Within r²SCAN, CsGdS2 (R-3m) is found to have a formation enthalpy of -2.11 eV per atom.
Rb2LiAlF6 (#164) was studied in r²SCAN, where its density ρ equals 3.63 g/cm³, its energy above the convex hull of competing phases equals 24 meV per atom and its energy of cohesion equals 4.64 eV per atom.
Within GGA-PBE, monoclinic Li2MnO3 is found to have a bulk modulus K of 113 GPa.
Within r²SCAN, manganese monogermanide (MnGe) (#191) is found to have a largest local moment of 3.32 μB and a saturation magnetisation μ_0M_s of 1.12 T. As measured, MnGe (B20 cubic, P213) has an ordered moment of 1.83 μB (for Mn, 10 K, neutron powder diffraction). As measured, MnGe (B20, P213) has a saturation moment per atom of 0.95 μB (in a saturating field, 5 K, approximate; field-induced technical saturation above about 13 T, helimagnet, magnetization curves).
Mn3SnSe5 (#20) was studied in r2SCAN+rVV10, where its transport spin polarization for the optimal current direction equals 0.0 %, its maximum altermagnetic splitting ΔE_max equals 0.00 eV, its average altermagnetic (AM) splitting of opposite-spin bands equals 0.000 eV and its energy gain of the most stable altermagnetic configuration over the lowest non-altermagnetic one equals -2.4 meV per magnetic atom.
lithium orthothiosilicate (Li4SiS4) (#137) was studied in GGA-PBEsol, where its formation enthalpy equals -1.20 eV per atom.
Within GGA-PBE, CsPdF3 (#221) is found to have a magnetization M of 0.00 μ_B/atom.
Within r²SCAN, Ti2TaCo6Ge3 (P-3m1) is found to have a largest local moment of 1.29 μB, a saturation magnetisation μ_0M_s of 0.54 T, a magnitude of the spin polarization at the Fermi level of 100 % and a ferromagnetic stabilization energy relative to the lowest competing magnetic order of 122 meV per magnetic atom.